Simulation summary

1. tetragonal ordered LaP$_{0.5}$As$_{0.5}$ (No. 123): MACE-MPA-0 (machine-learned potential) enthalpy of formation -1.57 eV per atom
2. AuGe4P2 (C2/m): GGA-PBEsol enthalpy of formation 0.02 eV per atom
3. orthorhombic Ni$_3$CuFe (No. 44): HSE06 (remark: doubtful: it includes the strain energy of another functional's geometry) enthalpy of formation -0.05 eV per atom
4. rhombohedral Mg$_5$Cd$_2$S$_7$ (No. 160): r²SCAN enthalpy of formation -1.41 eV per atom
5. tetragonal ordered PtNiGe$_{0.5}$Si$_{0.5}$ (No. 99): LDA (remark: doubtful: it includes the strain energy of another functional's geometry) enthalpy of formation -0.56 eV per atom
6. C₁₂H₈Br₂AuN₄ (P1̄): r²SCAN (remark: doubtful: it includes the strain energy of another functional's geometry) enthalpy of formation 0.02 eV per atom
7. orthorhombic Ga$_3$Ir$_5$ (No. 65): r²SCAN enthalpy of formation -0.25 eV per atom
8. tetragonal GePtO$_4$ (No. 109): RPA@r2SCAN enthalpy of formation -1.19 eV per atom
9. zircon-type lutetium orthophosphate: HSE06 enthalpy of formation -3.21 eV per atom [observed: formation enthalpy = -1956 kJ/mol (powder, 298.15 K, oxide-melt solution calorimetry)]
10. trigonal Zn$_3$Cd$_2$MgS$_6$ (No. 156), P3m1 order with 21% unlike pairs: GGA-PBEsol enthalpy of formation -0.82 eV per atom
11. tetragonal Ga$_3$Cr$_4$Hf (No. 123): GGA-PBEsol enthalpy of formation 0.12 eV per atom
12. cubic PtTa (No. 221): RPA@PBEsol (remark: doubtful: it includes the strain energy of another functional's geometry) enthalpy of formation -0.31 eV per atom
13. hexagonal WNb$_2$TaTe$_8$ (No. 187): HSE06 (remark: doubtful: it includes the strain energy of another functional's geometry) enthalpy of formation -0.41 eV per atom
14. trigonal PtSe$_2$O$_6$F$_2$ (No. 147): LDA (remark: doubtful: it relaxed to a cell whose proportions differ from the given one's by over 8%) enthalpy of formation -0.69 eV per atom
15. tetragonal Ga$_2$Hf$_6$Ge (No. 123): MS2 (remark: doubtful: it includes the strain energy of another functional's geometry) enthalpy of formation 0.11 eV per atom
16. RuCu2Al3 (P-3m1): GGA-PBEsol enthalpy of formation -0.40 eV per atom
17. monoclinic Bi$_4$MgSrO$_8$ (No. 8): LDA (remark: doubtful: it includes the strain energy of another functional's geometry) enthalpy of formation -1.81 eV per atom
18. tetragonal Na$_5$FCl$_4$ (No. 139): r²SCAN enthalpy of formation -2.14 eV per atom
19. monoclinic Pt$_2$Zr$_3$Si$_4$ (No. 12): PET-OMat-S (machine-learned potential) enthalpy of formation -0.95 eV per atom
20. rhombohedral OsCdH$_6$ (No. 148): GGA-PBEsol enthalpy of formation 0.48 eV per atom
21. tetragonal Zn$_2$Co$_5$Fe (No. 139): r²SCAN enthalpy of formation -0.05 eV per atom
22. monoclinic CuAg (No. 11): r²SCAN enthalpy of formation 0.10 eV per atom
23. trigonal Ti$_2$HfTe$_6$ (No. 163): rev-vdW-DF2 enthalpy of formation -0.75 eV per atom
24. AgCu2BiSe4 (I-42m): LDA enthalpy of formation -0.09 eV per atom